Simulation summary

β-U₃O₈, erbium substitutional on uranium (site 1 of 3), substituted fraction x = 1/12 / HSE / computed gap between filled and empty levels: 1.746 eV / net spin moment of the cell: 8 μB / largest spin moment on one atom: 2.970 μB
ReSi₁₁N₁₆ (No. 1) / WC / computed gap between filled and empty levels: 0.126 eV
Sr₂CoReO₆ (No. 14) / r²SCAN (remark: not the ground state) / computed gap between filled and empty levels: 0.000 eV
In₂GaAs₂Sb (No. 1) / GGA-PBEsol / computed gap between filled and empty levels: 0.000 eV
Al₆As₅Sb (No. 21), neutral arsenic on the aluminum site (next to 3 As and 1 Sb), supercell of 24 atoms / HSE / computed gap between filled and empty levels: 0.147 eV
Hg₄Zn₂Se₃Te₃ (No. 156), gallium substitutional on zinc (next to 4 Se), substituted fraction x = 1/6 / OFR2 / computed gap between filled and empty levels: 0.000 eV
CsSnSb (No. 156), selenium substitutional on antimony, substituted fraction x = 1/9 / r²SCAN / computed gap between filled and empty levels: 0.000 eV
GeS₂ (No. 137), iron substitutional on germanium, substituted fraction x = 1/8 / PBEsol+SOC (remark: doubtful: the moment doesn't fit the electron count, so bands are partly filled on this k-mesh) / computed gap between filled and empty levels: 0.000 eV
HfTi3O8 (C222), neutral O interstitial, 36-atom cell / GGA-PBEsol / computed gap between filled and empty levels: 2.405 eV
In3Al2P4Sb (Cm), neutral In vacancy (site 3 of 3), 30-atom cell / r²SCAN / computed gap between filled and empty levels: 0.000 eV
Ca₃Co₂O₆ (No. 167) / HSE / computed gap between filled and empty levels: 2.199 eV / largest spin moment on one atom: 3.090 μB; vs experiment: ordered moment = 5.25 μB (trigonal, single crystal, for Co, magnetometry)
ordered In₀.₅Ga₀.₅S₀.₇₅Te₀.₂₅ (No. 156), iodine substitutional on sulfur (site 1 of 3), substituted fraction x = 1/12 / HSE06+D3(BJ) / computed gap between filled and empty levels: 0.000 eV